DFT results

Calculations on cubic W3GaC [Pm-3m] with SevenNet-l3i5 (machine-learned potential) yield a polycrystalline P-wave velocity of 4.512 km/s, a S-wave velocity of the polycrystalline material of 1.826 km/s and a θD^el of 252.8 K. With PBE, we obtain for tetragonal SnWO5 [I4mm] (at p = 12 GPa) a mean atomic volume of 17 A^3/atom. With LDA, we obtain for monoclinic Nb4PtZn [C2/m] a ΔHf of -0.1 eV/atom. Calculations on 3R-MoSSe with GFN1-xTB (tight binding) (remark: doubtful: it relaxed to a cell whose proportions differ from the given one's by over 8%) yield an effective mass of electrons of 0.88 m_e. With r2SCAN, we obtain for trigonal PbSi7C8 [P3m1] a crystallographic density Dx of 4.632 g/cc, an average nearest-neighbour interatomic distance of 1.898 Å, a lattice parameter a of 3.150 Å, a unit-cell parameter c of 20.85 Å and an average nearest-neighbor distance at the 4-coordinate Pb site of 2.163 Å. With LDA, we obtain for hexagonal SnZnTe2 [P-6m2] a lowest Γ-point phonon frequency excluding acoustic modes (imaginary reported as negative) of -29.38 cm⁻¹. Calculations on YGaO3 [R32] with LDA yield an effective mass of electrons of 0.37 m_e. Calculations on tetragonal Sr2HfRuO6 [I4/m] (uniaxial [100] strain of +2.4%) with RPBE yield a DOS near EF (about ±0.2 eV) of 0.293 states/eV per atom, a spin polarization near the Fermi level of -99.33 %, a largest local spin magnetic moment μ_spin of 1.377 μB, a strain energy Es of 4.500 meV per atom and a uniaxial stress (tension positive) of 4.469 GPa. Calculations on filled skutterudite LaFe4P12 with PBE yield a ΔHf of -0.6 eV/atom. With MACE-MPA-0 (machine-learned potential), we obtain for PtPdNi2Ge4 [Pm] a lowest Γ-point phonon frequency excluding acoustic modes (imaginary reported as negative) of 77.53 cm⁻¹. With PBE+D3(BJ), we obtain for 3R-MoS2 (sheared by +0.75% between the [0001] and [11-20] axes) (remark: without LO-TO splitting) a highest Γ-point phonon frequency of 463 cm⁻¹. In experiments on unstrained MoS2 (P63/mmc), the highest zone-centre phonon is 470 cm⁻¹ (300 K, infrared reflectivity). Calculations on CuAu-type Ga0.5In0.5As (at p = 1.5 GPa) with HSE06 yield a theoretical minimum direct band gap of 0.801 eV. In experiments on Ga0.5In0.5As (alloy, F-43m), the band gap is 0.72 eV (polycrystal, 300 K, direct, n = 5e16 to 2.5e18 cm-3, photoconductivity). With PBEsol0, we obtain for Rb4SnO4 [P-1] (+3% uniaxial strain along [100], other dimensions held) a theoretical E_gap of 4.2 eV. Calculations on szomolnokite (H2FeSO5) with r2SCAN (remark: not the ground state) yield a largest local spin magnetic moment μ_spin of 3.677 μB. With HSE06@PBE, we obtain for Na2PdC2 [P-3m1] a theoretical minimum direct band gap of 1.740 eV. In experiments on Na2PdC2 (P-3m1), the smallest direct gap is 2.09 eV (powder, diffuse reflectance). With r2SCAN, we obtain for orthorhombic TiMoSi2 [Pmm2] (ε_biax = +0.75% in the (001) plane) a lattice parameter a of 3.140 Å, a length of lattice vector b of 4.033 Å, a unit-cell parameter c of 4.613 Å, a crystallographic density Dx of 5.684 g/cc, an average nearest-neighbour interatomic distance of 2.624 Å and a shortest Mo–neighbor distance in the first coordination shell of 2.622 Å.